{"formula": "Mo2Se3Te", "sg": "P3m1", "case": "uniaxial strain ε = -1.5% along [11-20]", "xc": "PBE+D3(BJ)", "volume per atom [Å³ per atom]": 20.6}
{"formula": "gamma-GaSe", "sg": "R3m", "case": "+3% (0001) biaxial strain", "experiment": "unstrained GaSe (P63/mmc): volume = 24.24 Å³/atom (diffraction)", "xc": "DFT-LDA", "volume per atom [Å³ per atom]": 24.5}
{"formula": "CaMn4O8", "sg": "R-3m", "case": "-1% biaxial strain in the (0001) plane", "xc": "SevenNet-0 (machine-learned potential)", "volume per atom [Å³ per atom]": 13.3}
{"formula": "Rb2PNO6", "sg": "Pm", "xc": "SevenNet-0 (machine-learned potential)", "volume per atom [Å³ per atom]": 20.6}
{"formula": "Ga5AlN6", "sg": "P31m", "case": "-0.75% (0001) biaxial strain", "xc": "GFN1-xTB (tight binding)", "volume per atom [Å³ per atom]": 12.7}
{"formula": "elpasolite Cs2NaInF6", "experiment": "volume = 17.65 Å³/atom (diffraction)", "xc": "PW91", "volume per atom [Å³ per atom]": 18.4}
{"formula": "Al", "experiment": "volume = 16.60 Å³/atom (diffraction)", "xc": "DFT (PBE)", "volume per atom [Å³ per atom]": 16.3}
{"formula": "Mg3Cu5", "sg": "C222", "case": "uniaxial strain ε = +1% along [001]", "xc": "DFT (PBEsol)", "volume per atom [Å³ per atom]": 13.9}
{"formula": "Li4Sr", "sg": "P63/mmc", "case": "+1.2% uniaxial strain along [0001]", "xc": "DFT (PBE)", "volume per atom [Å³ per atom]": 27.6}
{"formula": "Cd3P2", "sg": "Pn-3m", "experiment": "volume = 22.25 Å³/atom (diffraction)", "xc": "DFT-LDA", "volume per atom [Å³ per atom]": 22.9}
{"formula": "Pb2TiMnO6", "sg": "P4/mmm", "case": "-1% (001) biaxial strain", "xc": "DFT (PBE)", "volume per atom [Å³ per atom]": 11.9}
{"formula": "TiGeO4", "sg": "Cmmm", "xc": "DFT (PBE)", "volume per atom [Å³ per atom]": 10.3}